When Hg incorporated on the Al sublattice (Hg_Al) (site 4 of 6) in Al6AsP3Sb2 [P3m1] (1 in 18) is calculated with HSE06, the calculated widest gap in the density of states around E_F is 0.251 eV and the calculated E_LUMO − E_HOMO is 0.000 eV.
When Sn incorporated on the As sublattice (Sn_As) in As2O8SrZr [C2/m] (1 in 6) is calculated with DD-r2SCANH (remark: doubtful), the calculated widest gap in the density of states around E_F is 4.697 eV.
When Cr substituting for Se (site 1 of 2) in ε-InSe [P-6m2] (1 in 16) is calculated with r²SCAN, the calculated widest gap in the density of states around E_F is 0.229 eV and the calculated E_LUMO − E_HOMO is 0.000 eV. Experimentally, undoped InSe (P-6m2) has a band gap of 1.31 eV (4 K, near-band-edge photoluminescence peak).
When a neutral Bi monovacancy (V_Bi) (site 2 of 4) in Bi4Sb2Se3Te6 [P3m1] (45-atom cell) is calculated with rVV10 (remark: doubtful: the moment doesn't fit the electron count, so bands are partly filled on this k-mesh), the calculated widest gap in the density of states around E_F is 0.211 eV and the calculated E_LUMO − E_HOMO is 0.000 eV.
We ran PBEsol+D3(BJ) on a neutral In monovacancy (V_In) (site 3 of 3) in Al2In5Sb7 [P1] (42-atom cell) and found that its calculated widest gap in the density of states around E_F is 0.201 eV and its calculated E_LUMO − E_HOMO is 0.000 eV.
When ThFe4P12 [Im-3] is calculated with PBEsol, the calculated widest gap in the density of states around E_F is 0.517 eV and the calculated E_LUMO − E_HOMO is 0.517 eV.
When HfO8Sn3 [Cm] is calculated with HSE06, the calculated widest gap in the density of states around E_F is 4.075 eV and the calculated E_LUMO − E_HOMO is 4.075 eV.
When a neutral native At interstitial (At_i) in AtOTl3 [P63/mmc] (30-atom cell) is calculated with DD-r2SCANH (remark: doubtful), the calculated widest gap in the density of states around E_F is 0.971 eV.
We ran HSE06+D3(BJ) on Ag incorporated on the As sublattice (Ag_As) (6-fold site) in α-As2Te3 [C2/m] (1 in 12) and found that its calculated widest gap in the density of states around E_F is 0.491 eV and its calculated E_LUMO − E_HOMO is 0.000 eV. Experimentally, undoped As2Te3 (C2/m) has a band gap of 1.0 eV (298 K).
When B incorporated on the C sublattice (B_C) in CMgN2 [I-42d] (1 in 8) is calculated with r2SCAN+rVV10, the calculated widest gap in the density of states around E_F is 3.660 eV and the calculated E_LUMO − E_HOMO is 0.632 eV.
When KAuSe2 [P4/mbm] is calculated with optB88-vdW, the calculated widest gap in the density of states around E_F is 0.843 eV and the calculated E_LUMO − E_HOMO is 0.843 eV.
When Sb incorporated on the S sublattice (Sb_S) (site 2 of 3) in Hf3S3Se7Sn2 [P3m1] (1 in 9) is calculated with HSE06+D3(BJ) (remark: doubtful), the calculated widest gap in the density of states around E_F is 0.463 eV.